Simulation summary

With PET-OMat-S (machine-learned potential), we obtain for orthorhombic Hf2TiCN2 (Imm2) a volume per atom of 11.3 Å^3/atom.
With PET-OMAD-S (machine-learned potential), we obtain for tetragonal ZrAgZnC2 (I-4m2) a volume per atom of 18.3 Å^3/atom.
With DFT (PBEsol), we obtain for FeB-type TiSi (Pnma) a volume per atom of 14.5 Å^3/atom.
Calculations on hexagonal ReFe3 (P63/mmc) with DFT (r2SCAN) yield a volume per atom of 11.0 Å^3/atom.
With DFT (r2SCAN), we obtain for monoclinic Sc2In2AlN5 (C2/m) a volume per atom of 11.4 Å^3/atom.
With DFT (PBE), we obtain for rhombohedral NaYbS2 (R-3m) a volume per atom of 22.1 Å^3/atom. Experiment gives it a volume of 21.68 Å³/atom (293 K, diffraction).
With DFT (r2SCAN), we obtain for rhombohedral InAl2GaO6 (R3) a volume per atom of 9.8 Å^3/atom.
With MACE-MPA-0 (machine-learned potential), we obtain for monoclinic CdHg3SeSTe2 (Cm) a volume per atom of 32.8 Å^3/atom.
With DFT (PBE), we obtain for PtNiGe2 (Pmn21) a volume per atom of 15.4 Å^3/atom.
With PBE+D3(BJ), we obtain for monoclinic HfTiS4 (P2/m) a volume per atom of 19.8 Å^3/atom.
With SevenNet-0 (machine-learned potential), we obtain for orthorhombic Rh2CdPb2Ge (Fmm2) a volume per atom of 20.7 Å^3/atom.
Calculations on monoclinic NiAgCu4 (Cm) with RPBE yield a volume per atom of 13.3 Å^3/atom.
With LDA+U, we obtain for tetragonal Sn2ZrTiO6 (P4mm) (remark: doubtful: it relaxed to a cell whose proportions differ from the given one's by over 8%) a volume per atom of 13.2 Å^3/atom.
With PBEsol+D3, we obtain for AlGaAs2 (Cm) a volume per atom of 22.9 Å^3/atom.
With DFT (PBE), we obtain for tetragonal FeCu3 (P4/mmm) a volume per atom of 12.0 Å^3/atom.
Calculations on GaSb with rev-vdW-DF2 yield a volume per atom of 30.2 Å^3/atom.